We ran MACE-MPA-0 (machine-learned potential) on NaSbO₂ (C2/c) and found that its cell volume per atom is 16.1 Å³/atom. When ZrSnGeSi₃N₈ (Pm) is calculated with r²SCAN+rVV10, the CBM effective mass is 0.40 mₑ. We ran PBEsol on the (100) facet of CrB-type CaSi (Cmcm) (13.5 Å film) and found that its surface energy γ is 1.12 J m-2. We ran r²SCAN+rVV10 on Y substituting for Hf in C15 HfV2 (Fd-3m) (1 in 8) and found that its near-Fermi-level density of states (DOS, window half-width ≈ 0.4 eV) is 1.668 states/eV per atom. We ran PBEsol on a (110) film of CdS (about 10 Å thick, with Te for the outermost S) and found that its IP is 4.94 eV. When a two-dimensional (2D) nanosheet of GeSb₂S₂Te₂ (R3m) (1 layer) is calculated with rev-vdW-DF2, the cleavage energy Ecl is 0.34 J m-2. When zinc on the tin site in LiCdSn (P6₃/mmc) (25% Zn) is calculated with PBEsol (remark: doubtful), the unit-cell edge length c is 6.527 Å. When Fe substituting for V in a sheet of V2CO2 (1 in 8) is calculated with PBEsol, the cell parameter a is 3.060 Å, the thickness between the outermost atoms is 4.200 Å, the mean dopant–neighbour distance over the 4 closest atoms is 1.894 Å and the per-atom area change ΔA/A0 is -0.228 %. We ran WC on MoPt2Si3 (Pmc21) and found that its near-Fermi-level density of states (DOS, window half-width ≈ 0.4 eV) is 0.215 states/eV per atom. When the (001) facet of NiO (Fm-3m) (8.2 Å film) is calculated with PBEsol (remark: doubtful), the near-Fermi-level density of states (DOS, window half-width ≈ 0.2 eV) is 1.026 states/eV per atom. We ran PET-OMAD-S (machine-learned potential) on AuCuAl₄ (I422) and found that its Voigt–Reuss–Hill shear modulus is 32.30 GPa, its isotropic Young's modulus in the Voigt–Reuss–Hill (VRH) scheme is 88.07 GPa, its C11 is 156.3 GPa, its C12 is 82.45 GPa, its C13 is 78.81 GPa and its C33 is 175.0 GPa. Experimentally, YTaO4 (P2/c) has a band gap of 5.1 eV (powder, absorption edge and luminescence excitation). When M'-YTaO4 (P2/c) is calculated with AM05, the calculated energy band gap is 3.93 eV. When MoVS₃Se (P3m1) is calculated with PBE+D3(BJ), the near-Fermi-level density of states (DOS, window half-width ≈ 0.4 eV) is 0.325 states/eV per atom, the spin polarization near the Fermi level is -25.25 % and the largest on-site spin moment is 0.678 μB. When Li₄AuCuSb₂ (R3m) is calculated with PET-MAD-S 1.6 (machine-learned potential), the ΔEf is -0.52 eV atom⁻¹. We ran PBEsol on a two-dimensional (2D) nanosheet of InSb₃Se₄TeS and found that its ΔEf is -0.24 eV atom⁻¹. When a two-dimensional (2D) nanosheet of PtS₂ (under +2% of biaxial strain in its plane) is calculated with HSE06, the IP is 6.94 eV. When a neutral missing hafnium atom (next to 2 C and 4 N) in Hf₄CN₃ (Cmmm) (32-atom cell, from the pure elements) is calculated with PBEsol, the ΔEf is 4.12 eV. We ran PBEsol on BaSrZrTiO6 (F-43m) (remark: doubtful: the cell and its end members may not have kept one structure) and found that its ΔH_mix relative to Ba₂ZrTiO₆ (Fm-3m) and Sr₂ZrTiO₆ (Fm-3m) is 4.730 meV per atom. We ran PET-OMAD-S (machine-learned potential) on the (10-10) facet of MgSn₂Br₆ (P-31m) (6.1 Å film) and found that its surface energy γ is 0.18 J m-2. When a two-dimensional (2D) nanosheet of tetragonal BaSnF₄ (1 layer) is calculated with rev-vdW-DF2, the CBM depth below vacuum is 1.78 eV. We ran PBEsol on In₄GaAs₅ (R3m) and found that its cell parameter a is 4.249 Å, its unit-cell edge length c is 52.08 Å, its density ρ is 5.527 g cm⁻³, its average distance from each atom to its closest neighbor is 2.579 Å and its minimum nearest-neighbour distance is 2.455 Å. When sulfur on the nitrogen site (site 1 of 2) in beta-Si₃N₄ (1 in 24) is calculated with PBEsol, the total spin moment per cell is 1 μB and the largest on-site spin moment is 0.026 μB. When the (100) facet of SrPbHf₂O₆ (I-42m) (8.6 Å film) is calculated with MACE-MPA-0 (machine-learned potential), the surface energy γ is 1.10 J m-2. When the (010) facet of Mo₃WSi₈ (Immm) (3.9 Å film) is calculated with r2SCAN, the work function φ is 4.53 eV. We ran PW91 on the (11-20) facet of CdHgS₂ (P3m1) (6.2 Å film) and found that its IP is 6.01 eV. When the (11-20) surface of CSi3 (R3m) (5.1 Å film) is calculated with PBE, the near-Fermi-level density of states (DOS, window half-width ≈ 0.2 eV) is 0.352 states/eV per atom. When the (001) facet of reidite (ZrSiO₄) (10.5 Å film) is calculated with PBE, the IP is 7.40 eV. Experimentally, CuInSe0.5S1.5 (alloy, I-42d) has a band gap of 1.33 eV (film, 295 K, optical transmission). When a neutral selenium-on-sulfur antisite defect (site 2 of 2) in Cu₂In₂S₃Se (C2) (32-atom cell) is calculated with PBEsol0, the calculated largest gap near EF is 1.744 eV and the calculated highest occupied to lowest unoccupied eigenvalue gap is 1.744 eV. We ran MACE-MPA-0 (machine-learned potential) on gallium on the germanium site in MgGe₂Br₆ (P-3m1) (1 in 8) (remark: doubtful: it includes the strain energy of another functional's geometry) and found that its ΔE_sub is -0.09 eV. We ran PBE on a two-dimensional (2D) nanosheet of MoTe₂ and found that its cell parameter a is 3.455 Å, its length of lattice vector b is 6.358 Å, its average distance from each atom to its closest neighbor is 2.741 Å, its thickness between the outermost atoms is 4.127 Å and its avg. distance from Mo to its 8 NNs is 2.796 Å. When Bi2O2Se (I4/mmm) is measured, the volume is 18.49 Å³/atom (diffraction). We ran PBEsol on Bi2O2Se (I4/mmm) and found that its cell volume per atom is 18.2 Å³/atom. When a two-dimensional (2D) nanosheet of Janus PtSSe (P3m1) (4 layers) is calculated with PBE (remark: doubtful), the near-Fermi-level density of states (DOS, window half-width ≈ 0.2 eV) is 0.155 states/eV per atom.